compound; symmetry; system; theory; remark; result; observed
Hf3S8Zr; C2/m; +3% (100) biaxial strain; PET-OMat-S+D3(BJ) (machine-learned potential); -; "E_strain 19.04 meV atom⁻¹; half-trace of the in-plane stress tensor (compression negative) 4.530 GPa"; -
MnPtAs; P-62m; spins ferromagnetic; DFT (PBE); -; calculated E_gap 0.0 eV; -
F3HgNi; Pm-3m; spin polarisation off; SCAN; doubtful: it includes the strain energy of another functional's geometry; ΔE relative to the ferromagnetic (FM) start 1472 meV per Ni atom; -
BiSBr; -; sheet, +1.5% biaxial strain in its plane; DFT (PBE); -; CBM depth below vacuum 5.1 eV; -
LaMnSi2; Cmcm; -1% (100) biaxial strain; DFT (PBEsol); -; net magnetic moment μ 0.4 μB per atom; LaMnSi2 (Cmcm): net moment = 0.45 μB/atom (extrapolated to infinite field, at 4.2 K, by magnetic measurements, on a polycrystal)
Sb2Se2Te; -; 2D form; DFT (PBE); -; "lattice parameter a 4.149 Å; mean nearest-neighbour distance 2.930 Å; thickness between the outermost atoms 6.998 Å"; -
L1₀-ordered AgAu; -; uniaxial strain ε = -3% along [100]; MACE-MPA-0 (machine-learned potential); -; lowest zone-center optical phonon frequency (negative if imaginary) 81.30 cm-1; -
Al4P3As; Amm2; -3.6% biaxial strain in the (001) plane; PET-OMat-S (machine-learned potential); without LO-TO splitting; highest phonon wavenumber at q = 0 (without LO–TO splitting) 441 cm-1; -
FeNi4Se8Y; F-43m; -; MACE-MPA-0 (machine-learned potential); -; V/N 21 A^3/atom; -
K2NiF4-type O4Sr2Ti; -; -; LAK; doubtful; CBM effective mass 0.70 m₀; -
AuCu4; R-3m; -; SCAN; -; density of states N(E) averaged over approximately E_F ± 0.2 eV 0.294 states/eV per atom; -
AlB2N3; Amm2; -; PET-OMAD-S+D3(BJ) (machine-learned potential); -; V/N 11 A^3/atom; -
Mo2Si8TaW; Cmm2; at a pressure of 6 GPa; r²SCAN+rVV10; -; V/N 13 A^3/atom; -
AgCdCu; Imma; -; PW91; -; V/N 17 A^3/atom; -
CrFePdPt; Pmm2; fixed CrFePtNi cell; DFT (PBEsol); -; "density of states N(E) averaged over approximately E_F ± 0.4 eV 0.911 states/eV per atom; maximum local spin moment 2.503 Bohr magnetons"; -
CrMo3N4; P2/m; +1% (001) biaxial strain; DFT (PBEsol); doubtful; "maximum distance from Mo to its first-shell neighbors 2.194 Å; perpendicular strain ε_⊥ along the (001) normal -0.533 %"; -